Computed values

ZrTi₄N₆ in Cmcm, #63; DFT-r2SCAN; formation energy per atom: -1.8 eV/atom
Mo₁₃O₃₃ in C2, #5; DFT-HSE06; formation energy per atom: -1.9 eV/atom
GdNi₂Ga in Pnma, #62; DFT-r2SCAN; formation energy per atom: -0.5 eV/atom
Y₅Sb₃ in P6₃/mcm, #193; DFT-PBEsol; formation energy per atom: -1.0 eV/atom [measured: formation enthalpy -888.4 kJ/mol, or -1.151 eV/atom (powder, high-temperature direct synthesis calorimetry)]
La₃VO₆ in Cmc2₁, #36; DFT-r2SCAN; formation energy per atom: -3.4 eV/atom
Pd₈Ge₂As in C2/m, #12; DFT-r2SCAN; formation energy per atom: -0.4 eV/atom
Au₂GaBS₄ in I-4, #82; DFT-HSE06; formation energy per atom: -0.3 eV/atom
Ni₄₈SiB₁₅ in Cm, #8, NSP calculation; DFT-r2SCAN; formation energy per atom: -0.2 eV/atom
TbCoO₃ in Pnma, #62; r2SCANh; formation energy per atom: -2.7 eV/atom
NaZnF₃ in Pnma, #62; r2SCAN+rVV10; formation energy per atom: -2.8 eV/atom [measured: formation enthalpy -1341 kJ/mol (powder, 298 K, quantitative DTA of the reaction NaF + ZnF2)]
Ca₂Ga₃ in Fdd2, #43; DFT-r2SCAN; formation energy per atom: -0.5 eV/atom
Ag₁₁CuAl₁₂Se₁₂S₁₂ in P1, #1; r2SCANh; formation energy per atom: -0.9 eV/atom
Cd₂Si₂AsP₃ in C2, #5; DFT-r2SCAN; formation energy per atom: -0.3 eV/atom
In26IrN27 in F-43m; r2SCANh; formation energy per atom: 0.0 eV/atom
La4Ti3O12 in R-3; r2SCAN+rVV10; formation energy per atom: -3.7 eV/atom
Cu₈Al₇NbO₁₆ in R-3m, #166; B3LYP; formation energy per atom: -2.2 eV/atom
HgAl₄P₄Se in R3m, #160; r2SCAN+rVV10; formation energy per atom: -0.6 eV/atom
Zn₂GaPN₄ in I-4, #82; DFT-HSE06; formation energy per atom: -0.5 eV/atom
Sr₂GaN in Cmcm, #63; DFT-HSE06; formation energy per atom: -0.4 eV/atom
ordered CdTe₀.₈S₀.₂ in Imm2, #44; r2SCAN+rVV10; formation energy per atom: -0.6 eV/atom
AgHg2AlS4 in I-42m; r2SCAN+rVV10; formation energy per atom: -0.5 eV/atom
SrPt₅Si₁₂ in C2/m, #12; DFT-r2SCAN; formation energy per atom: -0.5 eV/atom
Sr₈Ga₁₆S₃₁ in P1, #1; DFT-r2SCAN; formation energy per atom: -1.3 eV/atom
Hf₂AlN MAX phase; DFT-r2SCAN; formation energy per atom: -1.2 eV/atom
ytterbium gallium garnet (Yb₃Ga₅O₁₂); HSE06+D3; formation energy per atom: -2.7 eV/atom
InS in I4/mcm, #140; r2SCAN+rVV10; formation energy per atom: -0.6 eV/atom [measured: InS (Pnnm): formation enthalpy -138.1 kJ/mol (298.15 K)]
Ca₂Pd₂Ga in C2/c, #15; DFT-r2SCAN; formation energy per atom: -0.8 eV/atom
scheelite-type NaDyW₂O₈ in I-4, #82; DFT-HSE06; formation energy per atom: -2.5 eV/atom
Rh₁₈Zn₁₀GeB₈ in P4/mbm, #127; DFT-r2SCAN; formation energy per atom: -0.5 eV/atom
BiAsTe3 in Pnma; r2SCAN+D4; formation energy per atom: -0.1 eV/atom
GeSb4Te4 in P-3m1; r2SCAN+rVV10; formation energy per atom: -0.1 eV/atom
Dy₅SnSe₄ in I4/m, #87; r2SCAN+rVV10; formation energy per atom: -1.9 eV/atom